alpha-Si₃N₄, +1.2% uniaxial strain parallel to [0001] / PBE / cell length a 7.788 angstrom / lattice parameter c 5.728 angstrom / crystallographic density Dx 3.097 g cm⁻³ / average nearest-neighbour interatomic distance 1.743 angstrom / minimum first-shell distance around Si 1.740 angstrom / maximum distance from Si to its first-shell neighbors 1.768 angstrom; vs experiment: unstrained Si3N4 (P31c): a = 7.765, c = 5.628 Å (diffraction); unstrained Si3N4 (α, P31c): density = 3.18 g/cm³ (ceramic, sintered)
CdZnSe₂ [P3m1, No. 156] / PBEsol / average volume per atom 25 Å³ per atom
MnPtNi₆ [P4/mmm, No. 123] / revTPSS / electronic DOS in a window of about ±0.2 eV centered on the Fermi energy 1.299 states/eV per atom / spin polarization near the Fermi level -47.04 % / largest local magnetic moment (spin contribution) 3.254 Bohr magnetons
PtNi₃Si₄ [R3, No. 146], under biaxial strain of -4.5% in the (0001) plane / LAK / calculated energy band gap 0.0 eV
ZrPd₄Te₅Se₅ [P3m1, No. 156] / LAK / electronic DOS in a window of about ±0.4 eV centered on the Fermi energy 0.386 states/eV per atom
SnBi₂Te₄ [I4̄m2, No. 119] / GFN1-xTB (tight binding) / average volume per atom 30 Å³ per atom
Pt₂ZnSe₃ [P3̄m1, No. 164] / PBEsol / heat of formation -0.4 eV/atom
CuAu₂Sb₂ [I4/mmm, No. 139] / PET-MAD-S 1.6 (machine-learned potential) / lowest optical-branch frequency at the BZ center (negative for an imaginary mode) -54.55 cm-1
LaYAl₂O₆ [I4̄2m, No. 121], -1.5% biaxial strain in (001), no Poisson relaxation / r2SCAN / calculated energy band gap 4.1 eV
LiAgF₄ [P2₁/c, No. 14] / PBEsol / average volume per atom 13 Å³ per atom
Hf₃VCN₃ [Amm2, No. 38] / LAK (remark: doubtful) / average volume per atom 12 Å³ per atom
ZnGeBr₆, 2D form / LDA (remark: without LO-TO splitting) / highest Γ-point phonon frequency 271 cm-1
Cd2SeS [Pmn21], +1% biaxial strain in the (001) plane / LDA (VWN) / calculated lowest direct band-gap energy E_dir 0.403 eV
Sr₂LaTaO₆ [Pmm2, No. 25], under 2 GPa / HSE06@PBE / calculated energy band gap 3.9 eV
L10 NiFe / LDA / electronic DOS in a window of about ±0.2 eV centered on the Fermi energy 0.680 states/eV per atom / average vF 4.220 10⁵ m/s / spin polarization near the Fermi level -35.86 % / largest local magnetic moment (spin contribution) 2.527 Bohr magnetons; vs experiment: NiFe (alloy, Fm-3m): ordered moment = 2.6 μB (for Fe, neutron diffuse scattering)
WReSeTe₃ [P3m1, No. 156] / MACE-MPA-0 (machine-learned potential) (remark: doubtful: it includes the strain energy of another functional's geometry) / heat of formation 0.0 eV/atom